We ran AM05 on InGa3As2Sb2 in P3m1 (+0.8% biaxial strain in the (0001) plane) and found that its cell volume per atom is 27.9 Å³/atom. We ran GFN1-xTB (tight binding) on Al₄P₃Sb in R3m (+1% axial strain in the [0001] direction) and found that its cell volume per atom is 22.3 Å³/atom. When OsPb in P213 is calculated with DFT-PBEsol, the cell volume per atom is 18.6 Å³/atom. We ran DFT (r2SCAN) on Au₂BiAlO₄ in P-3m1 and found that its cell volume per atom is 14.0 Å³/atom. When Li₂ScInO₄ in I-4m2 is calculated with SevenNet-l3i5 (machine-learned potential), the cell volume per atom is 10.9 Å³/atom. When IrRhAl₂ in P4/mmm is calculated with DFT-PBE, the cell volume per atom is 13.6 Å³/atom. We ran DFT-PBEsol on CdAuP3 in C2/m (-1% biaxial strain in the (010) plane) and found that its cell volume per atom is 19.5 Å³/atom. We ran SevenNet-0 (machine-learned potential) on Hf2NiCu in Amm2 (+0.5% biaxial strain in the (001) plane) and found that its cell volume per atom is 16.8 Å³/atom. When CsCl-type RuSi in Pm-3m (-2% uniaxial strain along [110]) is calculated with DFT-PBE, the cell volume per atom is 12.6 Å³/atom. When Ga₃AlN₄ in Cm is calculated with GFN1-xTB (tight binding), the cell volume per atom is 12.8 Å³/atom. When ReSTe in R3m (P = 3 GPa) is calculated with PBE+D3(BJ), the cell volume per atom is 18.8 Å³/atom. When ReSTe (F-43m) at ambient pressure is measured, the volume is 21.11 Å³/atom (296 K, diffraction). We ran PET-OMat-S (machine-learned potential) on ZrTi₅N₆ in C2/m (+2.4% axial strain in the [100] direction) and found that its cell volume per atom is 10.2 Å³/atom.